First-principles data

ZnSnSSe, atomically thin sheet by DFT-PBE (remark: doubtful: it relaxed to a cell whose proportions differ from the given one's by over 8%) => ionisation energy 5.43 eV
FeB-type titanium monosilicide, -0.8% strain applied along the [010] axis by DFT-PBEsol => density of states N(E) averaged over approximately EF ± 0.2 eV 0.305 states/eV per atom, ΔE vs. the undeformed cell 0.801 meV per atom, applied uniaxial stress (σ > 0 for tension) -1.766 GPa
Sn2STe (space group P4/mmm) by RPBE => calculated band gap 0.00 eV
AlGaYN3 (space group #4), +1.6% strain applied along the [010] axis by DFT-PBE => first-shell N bond distance (max.) 2.020 Å, mean transverse normal strain -0.435 %
Ta2Se5 (space group #139) by PET-MAD-S 1.6 (machine-learned potential) => energy relative to the Cmmm phase 209.7 meV per atom
VSr2ScO6 (space group #123), external pressure of 4 GPa by CHGNet 0.3.0 (machine-learned potential) => V/N 12.4 Å³/atom
In3ScO6 (space group #164) by SevenNet-0+D3(BJ) (machine-learned potential) => V/N 13.4 Å³/atom
IrMoSiGe (space group #25) by DFT-PBE => volumetric mass density 11.29 g/cm^3, mean nearest-neighbour distance 2.618 Å, a-axis lattice constant 3.057 Å, cell length b 4.320 Å, lattice parameter c 13.00 Å, average distance from the Ir site to its 14 nearest neighbors 2.830 Å
Al5CuNbTi (space group #123), (001) biaxial strain, ε = +1% by PET-MAD-S 1.6 (machine-learned potential) => ΔE vs. the undeformed cell 2.452 meV per atom, mean in-plane stress σ∥ (positive = tensile) 2.510 GPa
HfTi3Si4 (space group Pmmm) by PET-MAD-S 1.6 (machine-learned potential) => V/N 15.2 Å³/atom
Li5CoF8 (space group R-3m) by PBE+U => V/N 10.3 Å³/atom
rutile-type molybdenum(IV) oxide by TPSS => density of states N(E) averaged over approximately EF ± 0.2 eV 0.315 states/eV per atom
zinc blende Si0.5Ge0.5 by GFN1-xTB (tight binding) => bulk modulus B 76 GPa
t-hafnium(IV) oxide by MS2 => E_f -3.49 eV/atom; vs experiment: HfO2 (phase not stated): formation enthalpy -273.6 kcal/mol (298.15 K, combustion calorimetry)
ZrSr2O4 (space group #55), (010) biaxial strain, ε = -0.5% by MACE-MPA-0+D3(BJ) (machine-learned potential) => ΔE vs. the undeformed cell 0.446 meV per atom, mean in-plane stress σ∥ (positive = tensile) -0.959 GPa
L12 AuCu3 (space group Pm-3m), -1.6% biaxial strain in the (001) plane by EAM (force field) => V/N 12.9 Å³/atom; vs experiment: unstrained AuCu3 (Pm-3m): volume 13.08 Å³/atom (diffraction)
HfZrVSe6, sheet by hybrid DFT (HSE06) (remark: doubtful: this k-mesh is coarse for a metal) => WF 6.07 eV
ordered In0.5Ga0.5N (space group #156) by MACE-MPA-0 (machine-learned potential) => V/N 13.8 Å³/atom
ordered Sn0.5Ge0.25Si0.25S2 (space group #35) by DFT-PBE => density of states N(E) averaged over approximately EF ± 0.4 eV 0.197 states/eV per atom
GaInSb2 (space group P3m1) by DFT (LDA) => a-axis lattice constant 4.410 Å, lattice parameter c 7.293 Å, volumetric mass density 5.788 g/cm^3, mean nearest-neighbour distance 2.673 Å, shortest Sb–neighbor distance in the first coordination shell 2.634 Å, first-shell Sb bond distance (max.) 2.797 Å
AlBN2 (space group P3m1) by GW (G0W0 from PBE) => calculated minimum direct band gap 6.488 eV
Hg3Sb2 (space group #224) by DFT-PBE => V/N 33.1 Å³/atom
Au4Co4YLaAs4 (space group #6), +2% strain applied along the [100] axis by DFT-PBEsol => magnetic moment per atom 0.10 μ_B/atom
Ti2ZrPb3O9 (space group #25), (100) biaxial strain, ε = +3% by DFT (LDA) => V/N 13.4 Å³/atom